Simulation summary

intermetallic MnCo5Tl6 in Cmmm, (001) biaxial strain, ε = +2% by HSE06 hybrid DFT -> cell volume per atom 20.5 Å³/atom
TeAsBr in P3m1 by rev-vdW-DF2 -> calculated lowest direct bandgap 0.903 eV
C6H9FO4 in P212121, pressure: 2 GPa by PET-MAD-S 1.6+D3(BJ) (machine-learned potential) -> cell volume per atom 7.8 Å³/atom; vs experimental value: C6H9FO4 (P212121) at ambient pressure: volume 8.98 Å³/atom (150 K, diffraction)
yttrium scandium niobium carbide YScNb3C4 in Cm, (001) biaxial strain, ε = +1.2% by r2SCAN meta-GGA -> unit-cell parameter a 10.79 Å, b-axis lattice constant 3.247 Å, unit-cell parameter c 8.068 Å, density 6.150 g/cm³, mean nearest-neighbour distance 2.194 Å, min. Sc–1NN distance 2.261 Å
Ti3Si5C8 in P3m1 by GGA-PBEsol (remark: doubtful) -> orientationally averaged effective hole mass (harmonic average) 0.880 m_e
zirconium molybdenum ruthenium silicide Zr3MoRu2Si3 in Amm2, -1.5% axial strain in the [001] direction by PET-MAD-S 1.6 (machine-learned potential) -> cell volume per atom 16.0 Å³/atom
chromium molybdenum vanadium nitride Cr2MoVN4 in P-6m2, ordered P-6m2 structure with 9% unlike-atom pairs by PET-OMat-S (machine-learned potential) -> elastic tensor component C44 215.0 GPa, frequency of the highest optical mode at Γ in the computed cell 642.1 cm⁻¹, energy measured from that of the P-6m2 ordering with an unlike-pair fraction of 18% 13.06 meV atom⁻¹, Voigt-Reuss-Hill Poisson ratio ν_VRH 0.223, polycrystalline longitudinal sound velocity 9.174 km/s, aggregate shear-wave velocity VS 5.478 km/s
In6TeSe2S3 in P3m1, -2% axial strain in the [11-20] direction by PET-OMat-S+D3(BJ) (machine-learned potential) -> cell volume per atom 28.4 Å³/atom
intermetallic Y4HfNi5 in P4/mmm by r2SCAN meta-GGA -> enthalpy of formation -0.37 eV/atom
manganese boride Mn3B4 in Immm by GGA-PBEsol -> cell volume per atom 7.7 Å³/atom; vs experimental value: volume 8.24 Å³/atom (diffraction)
marcasite rhodium dinitride, under uniaxial strain of +1.6% in the [010] direction, other dimensions fixed by DFT-LDA -> DOS near EF (about ±0.2 eV) 0.534 states/eV per atom
Ge3O4 in Pbam, +3.38% [100]/[010] shear strain by N12 -> calculated E_gap 1.72 eV